First-principles data

Task: estimate the PBE0@PBE result for InPS4 (I-4) (+1.5% uniaxial strain parallel to [001]).
Answer: calculated Eg 4.09 eV
When unstrained InPS4 (I-4) is measured, the band gap is 3.44 eV.

Task: estimate the DFT-LDA result for PtNi3Si4 (R3) (+1.6% uniaxial strain along [0001]).
Answer: calculated Eg 0.00 eV

Task: estimate the PBE+D3(BJ) result for InB3N3P (Pmm2).
Answer: calculated Eg 0.18 eV

Task: estimate the MS2 result for ScTaO4 (P-4m2) (fixed YTaO4 cell).
Answer: calculated Eg 2.82 eV

Task: estimate the DFT (PBE) result for rhombohedral KAsF6 (R-3).
Answer: calculated Eg 4.83 eV

Q: What does GW (G₀W₀@PBEsol) give for Ca2ZnAs2 (I4/mmm)?
A: The calculated Eg is 0.82 eV.

Task: estimate the rev-vdW-DF2 result for CdSn3O4 (Cm).
Answer: calculated Eg 0.86 eV

Q: What does mBJ give for TaSbO5 (Cmcm)?
A: The calculated Eg is 2.69 eV.

Q: What does DFT (PBEsol) give for ordered Ge0.7Si0.3 (R3m) (+3% isotropic strain within the (0001) plane)?
A: The calculated Eg is 0.00 eV.

Q: What does DFT (PBE) give for LuGaO3 (I4/mcm)?
A: The calculated Eg is 3.62 eV.

Task: estimate the HSE06 hybrid DFT result for ordered InP0.5As0.5 (P-4m2).
Answer: calculated Eg 0.74 eV

Q: What does PW91 give for Y2Sc2InN5 (I4mm) (+2% isotropic strain within the (001) plane)?
A: The calculated Eg is 0.35 eV.

Task: estimate the WC result for Sn2SiC (Cm).
Answer: calculated Eg 0.00 eV

Task: estimate the r2SCAN+D3(BJ)-ATM result for InOF (Fddd).
Answer: calculated Eg 2.18 eV

Task: estimate the GW (G₀W₀@PBE) result for RbKBrI (P4/mmm) (+2.4% isotropic strain within the (001) plane).
Answer: calculated Eg 6.15 eV

Task: estimate the AM05 result for MgScAlO4 (R3m) (+1.6% uniaxial strain parallel to [11-20]).
Answer: calculated Eg 4.30 eV